Computed values

LiNbO3-type ZnGeO₃ by r²SCAN → calculated direct gap Eg^dir 2.46 eV
V₁₄Mo₁₄O₇₆Te (R3) by HSE → calculated direct gap Eg^dir 1.36 eV, bandgap calculated with spin–orbit coupling (SOC) 1.18 eV
NaOH·H₂O (P1̄) by HSE → calculated direct gap Eg^dir 6.26 eV
Os₂TiGe (Fm3̄m) by HSE → calculated direct gap Eg^dir 0.68 eV, bandgap calculated with spin–orbit coupling (SOC) 0.55 eV
ZrO₂ (Pbcn) by HSE → calculated direct gap Eg^dir 5.96 eV, bandgap calculated with spin–orbit coupling (SOC) 5.96 eV [expt.: ZrO2 (monoclinic, P21/c): smallest direct gap = 5.3 eV (electron energy loss spectroscopy); ZrO2 (phase not stated): band gap = 5.6 eV]
Sr₂InRuO₆ (R3̄) by HSE → calculated direct gap Eg^dir 2.71 eV
Y₂Zr₂O₇ pyrochlore by HSE → calculated direct gap Eg^dir 4.43 eV
RbNaSm₂O₄ (P6₃/mmc) by HSE (remark: 4f levels left out) → calculated direct gap Eg^dir 5.38 eV, bandgap calculated with spin–orbit coupling (SOC) 5.32 eV
Hf₅W₃O₁₉ (P1̄) by HSE → calculated direct gap Eg^dir 3.64 eV
Cu₃B₂O₆ (P1̄) by r2SCAN+U+rVV10 → calculated direct gap Eg^dir 1.69 eV [expt.: band gap = 2.81 eV]
Tl₂OsO₆ (P4₂/mnm) by PBE0 → calculated direct gap Eg^dir 1.98 eV, density 9.74 g/cc, energy above the lowest-energy combination of other phases 73 meV atom⁻¹
KMg2(BF4)F4 (P21/m) by HSE → calculated direct gap Eg^dir 8.97 eV
La₂Te₂O₇ (Fd3̄m) by HSE → calculated direct gap Eg^dir 2.78 eV, bandgap calculated with spin–orbit coupling (SOC) 2.32 eV
Sc10C4O7 (P-1) by HSE → calculated direct gap Eg^dir 1.42 eV
Li₄HgCdSn₂S₈ (P1) by HSE → calculated direct gap Eg^dir 2.78 eV, bandgap calculated with spin–orbit coupling (SOC) 2.77 eV
Bi₃SbS₆ (P2₁/m) by HSE → calculated direct gap Eg^dir 1.88 eV
Ca₂HfO₄ (Pbca) by HSE → calculated direct gap Eg^dir 6.17 eV
LiInSe₂ (Fd3̄m) by r²SCAN → calculated direct gap Eg^dir 1.49 eV [expt.: LiInSe2 (Pna21): band gap = 2.83 eV (300 K, UV-vis-NIR transmission)]
ordered SnSe₀.₇₅S₁.₂₅ (P3m1) by HSE → calculated direct gap Eg^dir 1.79 eV [expt.: SnSe0.75S1.25 (alloy, P-3m1): optical gap = 1.71 eV (300 K, piezoreflectance)]
CdS (P6₃/mmc) by HSE → calculated direct gap Eg^dir 1.71 eV, bandgap calculated with spin–orbit coupling (SOC) 1.69 eV [expt.: CdS (P63mc): band gap = 2.4 eV (bulk); CdS (β): band gap = 2.5 eV (single crystal)]
Li₆TlSn₈Br₂₄ (C2) by HSEsol → calculated direct gap Eg^dir 1.53 eV, bandgap calculated with spin–orbit coupling (SOC) 1.54 eV, density 4.19 g/cc, energy above the lowest-energy combination of other phases 65 meV atom⁻¹
NbReO6 (P-421m), no spin by r2SCAN+rVV10 → calculated direct gap Eg^dir 2.38 eV
SnO₂ (C2/m) by r2SCAN0 → calculated direct gap Eg^dir 4.51 eV, density 6.85 g/cc, energy above the lowest-energy combination of other phases 46 meV atom⁻¹ [expt.: SnO2 (P42/mnm): band gap = 3.5 eV (n-type electrode); SnO2 (rutile, P42/mnm): density = 6.994 g/cm³]
YZr₂VO₈ (I4̄) by HSE → calculated direct gap Eg^dir 3.76 eV